Calculated properties

ordered InP₀.₂Sb₀.₈ (R3m, rhombohedral), -2.25% uniaxial strain along [0001] / DFT (r2SCAN) (remark: doubtful) / density of electronic states g(E) within roughly 0.2 eV on either side of the Fermi level 0.035 states/eV per atom
ordered Hf₀.₂₅Ti₀.₅Zr₀.₂₅O₂ (Pmm2, orthorhombic) / MACE-MPA-0 (machine-learned potential) / enthalpy of formation -3.39 eV atom⁻¹
In4AlBN6 (P3m1) / PET-MAD-S 1.6 (machine-learned potential) / minimum optical phonon frequency ω_min at the Γ point (imaginary modes negative) -238.2 cm⁻¹
matlockite (PbFCl) (P4/nmm), -3% biaxial strain in the (100) plane, other dimensions held / DFT (LDA) / strain energy 17.16 meV/atom / mean in-plane stress σ∥ (positive = tensile) -5.234 GPa
Cr4PtNi3Zn4 (Amm2) / DFT (PBE) / largest atomic spin magnetic moment 3.320 μ_B
GaAl2N2As (Imm2) / MACE-MPA-0 (machine-learned potential) (remark: without LO-TO splitting) / highest phonon wavenumber at q = 0 (without LO–TO splitting) 560 cm⁻¹
Ba₂OTe (P3m1, trigonal) / DFT (PBE) (remark: doubtful) / harmonic mean of the directional hole effective masses 1.327 m₀
ordered Cd₀.₂Zn₀.₈Se (I4̄m2, tetragonal), +2.25% shear strain between [110] and [001] / DFT (PBEsol) / harmonic mean of the directional hole effective masses 0.212 m₀
ordered Ge₀.₂₅Si₀.₇₅ (R3m, rhombohedral), at 1 GPa / DFT (LDA) / average volume per atom 19.9 A^3/atom
Mo₃NbS₈ (Pmm2, orthorhombic), +4.5% uniaxial strain along [001] / GFN1-xTB (tight binding) (remark: doubtful: it relaxed to a cell whose proportions differ from the given one's by over 8%) / density of electronic states g(E) within roughly 0.4 eV on either side of the Fermi level 0.322 states/eV per atom / strain energy 13.09 meV/atom / axial stress under uniaxial loading (tensile positive) 5.088 GPa
Ga₇As₆Sb (I4̄m2, tetragonal), +1.6% biaxial strain in the (001) plane, other dimensions held / DFT (PBEsol) / strain energy 5.038 meV/atom / mean in-plane stress σ∥ (positive = tensile) 2.216 GPa
CuIn (Pm3̄m, cubic) / PET-OMat-S (machine-learned potential) (remark: without LO-TO splitting) / highest phonon wavenumber at q = 0 (without LO–TO splitting) 118 cm⁻¹
rhombohedral TaBiBa₂O₆, -1% biaxial strain in the (0001) plane / HSE06@PBE / calculated energy band gap 3.69 eV; vs lab value: TaBiBa2O6 (R-3): band gap 3.2 eV (film, 40 nm, optical absorption)
Al₃NiPt (P3m1, trigonal), -0.8% uniaxial strain along [1-100] / MACE-MPA-0 (machine-learned potential) / average volume per atom 15.1 A^3/atom
GaFeNiO₄ (Imma, orthorhombic) / DFT (r2SCAN) / largest atomic spin magnetic moment 3.990 μ_B
NbV₂TiO₈ (Cmm2, orthorhombic), +3% shear strain between [001] and [100] / r2SCAN+rVV10 / net magnetic moment μ 0.25 Bohr magnetons per atom